Calculated properties

DFT-LDA gives MgHgS2 (No. 160) (-0.8% uniaxial deformation along [11-20]) a lowest optical phonon frequency at Γ (imaginary shown as negative) of 42.70 cm⁻¹. rev-vdW-DF2 predicts that PdTe2 (No. 164) (remark: doubtful) has a mean Fermi speed of 6.168 10⁵ m/s and an out-of-plane (c-axis) ρλ product of 14.55 10⁻¹⁶ Ω m². GGA-PBEsol gives MnP-type NiSi a density of states within about 0.2 eV of the Fermi energy of 0.240 states/eV per atom. As measured, SiO2 (P42/mnm) has a highest zone-centre phonon of 966.2 cm⁻¹ (Raman). GGA-PBEsol predicts that stishovite (SiO2) (P42/mnm) (remark: without LO-TO splitting) has a highest-frequency Γ mode without LO–TO splitting of 925 cm⁻¹. GGA-PBEsol predicts that Sr2AlTaS6 (No. 12) (remark: doubtful) has a hole effective mass (harmonic mean over directions) of 0.874 m_e. PBEsol0 gives AsAl2BN4 (Pm) (+1.5% biaxial strain in the (001) plane) a calculated electronic band gap of 2.91 eV. PBE+U predicts that Cs2RbMn2F9 (No. 194) has a maximum spin magnetic moment on a single atom of 3.960 μ_B. PET-OMAD-S (machine-learned potential) gives NaMgVO4 (No. 63) (+1% uniaxial deformation along [001]) a V/N of 12.0 Å^3/atom. DFT-LDA predicts that CrP (No. 194) (in the unit cell of CrAs) (remark: doubtful) has a mean Fermi speed of 3.642 10⁵ m/s. optB88-vdW predicts that KAlMo2O8 (No. 164) (at 1.5 GPa) has a V/N of 15.2 Å^3/atom. HSE predicts that BiCuSeO (No. 129) ((110) in-plane biaxial strain of -3%) has a calculated E_g^dir of 1.384 eV. GGA-PBE predicts that CoCuAl2 (P4/mmm) (-3% uniaxial strain along [001]) has a V/N of 12.4 Å^3/atom. rigid-ion Morse (force field) predicts that rhombohedral BaTiO3 (No. 160) (-4.5% uniaxial deformation along [0001], cell otherwise fixed) (remark: doubtful) has a ΔE vs. the undeformed cell of 29.59 meV atom⁻¹ and a uniaxial stress (tension positive) of -17.04 GPa. MACE-MPA-0 (machine-learned potential) predicts that PdNiSi (No. 156) has an E_f of -0.47 eV/atom. PET-OMat-S (machine-learned potential) predicts that Ga2Al2N3Sb (No. 156) has a bulk modulus of 98 GPa. MACE-MPA-0 (machine-learned potential) predicts that MgZnGe2O4 (No. 6) (Pm-type order, 58% pairs of dissimilar atoms) has an energy relative to the Pm ordering with 50% unlike pairs of -53.23 meV atom⁻¹. DFT-LDA gives Nb2Mo2Se5Te3 (No. 6) a density of states within about 0.4 eV of the Fermi energy of 0.436 states/eV per atom. GGA-PBEsol gives TiBiFe2O6 (No. 146) a density of states within about 0.2 eV of the Fermi energy of 0.778 states/eV per atom, a near-E_F spin polarization of 17.89 % and a maximum spin magnetic moment on a single atom of 3.539 μ_B. SCAN predicts that GaAlN2 (No. 123) ((001) in-plane biaxial strain of +1.6%) has a V/N of 9.1 Å^3/atom. Experiment gives NbBr5 (monoclinic) a formation enthalpy of -556 kJ/mol (298 K). r²SCAN gives NbBr5 (No. 87) (remark: doubtful: it includes the strain energy of another functional's geometry) an E_f of -1.07 eV/atom. GFN1-xTB (tight binding) gives WMo2ReS8 (Pmm2) (-1.5% uniaxial strain along [001]) (remark: doubtful: it relaxed to a cell whose proportions differ from the given one's by over 8%) a density of states within about 0.4 eV of the Fermi energy of 0.209 states/eV per atom, a ΔE vs. the undeformed cell of 1.501 meV atom⁻¹ and a uniaxial stress (tension positive) of -1.772 GPa. GGA-PBEsol gives Cd2Zn2S3Se (No. 156) (+2.4% uniaxial deformation along [1-100]) a hole effective mass (harmonic mean over directions) of 0.336 m_e, a ΔE vs. the undeformed cell of 2.259 meV atom⁻¹ and a uniaxial stress (tension positive) of 1.448 GPa. Measurements on SrTiO3 (Pm-3m) find an electron mass of 1.5 mₑ (a cyclotron mass, at a low temperature, by quantum oscillations, on electron-doped single crystals). revPBE gives tausonite (SrTiO3) (at 4 GPa) an average electron effective mass of 0.60 m_e. vdW-DF-C09 predicts that WMoSSe3 (No. 156) (+3% biaxial strain parallel to (0001), zero out-of-plane strain) has a calculated E_g^dir of 1.041 eV. GGA-PBEsol predicts that ZrCo6Ge3Si3 (No. 187) (at 3 GPa) has a density of states within about 0.4 eV of the Fermi energy of 0.656 states/eV per atom. MACE-MPA-0 (machine-learned potential) predicts that Na3As (No. 194) has a lowest optical phonon frequency at Γ (imaginary shown as negative) of 62.29 cm⁻¹. GGA-PBE gives Ti4Ir5Ni (No. 123) an E_f of -0.70 eV/atom. PET-OMAD-S (machine-learned potential) gives NbWMo2 (No. 6) ((001) in-plane biaxial strain of +1.5%) a ΔE vs. the undeformed cell of 7.258 meV atom⁻¹ and an average in-plane stress (σ_xx + σ_yy)/2 (tensile > 0) of 4.887 GPa. Experimentally, NiTi (Pm-3m) has a bulk modulus of 140 GPa (B2). GGA-PBE predicts that B2 NiTi (No. 221) has a bulk modulus of 162 GPa. MACE-MPA-0 (machine-learned potential) predicts that Si2C (No. 156) (at 4 GPa) has a V/N of 12.4 Å^3/atom. PBE+rVV10L predicts that Ba2TiTaO6 (P4/mmm) (-2% biaxial strain in the (001) plane) has a density of states within about 0.2 eV of the Fermi energy of 0.229 states/eV per atom, a ΔE vs. the undeformed cell of 13.47 meV atom⁻¹ and an average in-plane stress (σ_xx + σ_yy)/2 (tensile > 0) of -8.126 GPa. GGA-PBE predicts that TaMo4 (Fmmm) has a V/N of 16.2 Å^3/atom.